Calculated properties

Within HSE06+D3(BJ), PoCl [C2/m, monoclinic] (+2.25% biaxial strain in the (001) plane) is found to have a theoretical minimum direct energy gap of 0.964 eV. CdYAl [P6₃/mmc, hexagonal] was studied in HSE06 hybrid DFT, where its electronic DOS in a window of about ±0.2 eV centered on the Fermi energy equals 0.452 states/eV per atom, its Voigt–Reuss–Hill shear modulus equals 50.47 GPa, its Hill Young's modulus EH equals 121.2 GPa, its elastic constant C11 equals 150.2 GPa, its elastic constant C12 equals 37.83 GPa and its elastic constant C13 equals 39.42 GPa. InSb2O4Br [P4/mmm] was studied in DFT (PBEsol), where its mean atomic volume equals 15.5 Å³ per atom. Within HSE06 hybrid DFT, ordered Ba₀.₈Sr₀.₂Te [R3̄m, rhombohedral] is found to have a theoretical band gap of 2.34 eV. ordered Mg₀.₂₅Cd₀.₂₅Zn₀.₅Se₀.₇₅S₀.₂₅ [Cm, monoclinic] was studied in DFT (PBEsol), where its formation energy equals -0.80 eV per atom. Within r2SCAN meta-GGA, InGa₂Zn [R3̄m, rhombohedral] is found to have a formation energy of 0.11 eV per atom. AgZn₂Al [I4̄m2, tetragonal] was studied in r2SCAN+SOC, where its mean atomic volume equals 15.4 Å³ per atom. TiPt₈ [I4/mmm, tetragonal] was studied in DFT (PBEsol), where its mean atomic volume equals 14.9 Å³ per atom. In the lab, TiPt8 (I4/mmm) shows a volume of 14.96 Å³/atom (diffraction). GaAlS2Se [Cm] was studied in r2SCAN meta-GGA (remark: doubtful), where its me* equals 0.27 m₀. Ga₂CS [I4̄2d, tetragonal] (-1.2% biaxial strain in the (100) plane) was studied in DFT (PBEsol), where its static dielectric constant κ equals 12.8. Sr2Ag3In [Cm] (at 2 GPa) was studied in vdW-DF2, where its electronic DOS in a window of about ±0.2 eV centered on the Fermi energy equals 0.619 states/eV per atom. Within r2SCAN meta-GGA, Hf₂ZrVN₄ [P6̄m2, hexagonal] (remark: doubtful) is found to have a ρab (phonon-limited, 300 K) of 152.8 micro-ohm cm, a ρph(300 K) along c of 87.28 micro-ohm cm, an e-ph coupling constant of 1.589 and an electron mean free path λ (300 K) of 1.508 nm. defect stannite CdIn₂Te₄ was studied in r2SCAN+SOC, where its theoretical minimum direct energy gap equals 0.770 eV. Experiment gives CdIn2Te4 (I-4) a smallest direct gap of 1.25 eV (293 K, unpolarized, optical absorption). Within evGW0@r2SCAN, Sr2Sc2O5 [C2/m] (at 2.5 GPa) is found to have a theoretical minimum direct energy gap of 5.712 eV. CoNiGeSi₃ [R3m, rhombohedral] (+1.6% uniaxial strain along [0001], other dimensions held) was studied in DFT (PBEsol) (remark: without LO-TO splitting), where its ω_max(Γ) equals 357 cm-1. Within optB88-vdW+U, VInAsF₆ [P3, trigonal] (on the lattice of VInSbF6) is found to have a net magnetization of 0.33 Bohr magnetons per atom. Al₃AsSb₂ [I4̄m2, tetragonal] was studied in TPSS, where its formation energy equals -0.22 eV per atom. Within r2SCAN meta-GGA, φ-AgIn2 [I4/mcm] (-4.5% biaxial strain in the (110) plane, other dimensions held) is found to have an electronic DOS in a window of about ±0.2 eV centered on the Fermi energy of 0.346 states/eV per atom, a strain energy per atom of 40.94 meV atom⁻¹ and a mean in-plane stress (negative in compression) of -7.498 GPa. InAl3N2Sb2 [R3m] was studied in HSE06 hybrid DFT (remark: without LO-TO splitting), where its ω_max(Γ) equals 720 cm-1. ordered Ga₀.₇₅Al₀.₂₅P [P4̄m2, tetragonal] (+1.5% biaxial strain in the (001) plane) was studied in GFN1-xTB (tight binding), where its strain energy per atom equals 3.095 meV atom⁻¹ and its mean in-plane stress (negative in compression) equals 1.475 GPa. Within r2SCAN meta-GGA, LiPbTeF [P4/nmm, tetragonal] (at 6 GPa) is found to have a theoretical minimum direct energy gap of 1.324 eV. Bi₄Se₂S [R3̄m, rhombohedral] (at 1.5 GPa) was studied in HISS, where its electronic DOS in a window of about ±0.2 eV centered on the Fermi energy equals 0.058 states/eV per atom. AuAsSe [Cm, monoclinic] (on the lattice of AuAsTe) was studied in r2SCAN+D3(BJ), where its mean nearest-neighbor separation equals 2.439 Å and its average nearest-neighbor distance at the 7-coordinate Se site equals 3.066 Å. Within PET-OMat-S+D3(BJ) (machine-learned potential), MgScNS [P4/mmm, tetragonal] is found to have an elastic constant C44 of 75.70 GPa, a Poisson's ratio νH in the Hill approximation of 0.201, an aggregate compressional wave velocity VP of 8.657 km s⁻¹, an aggregate shear-wave velocity VS of 5.298 km s⁻¹ and a Debye temperature from elastic constants of 721.5 K.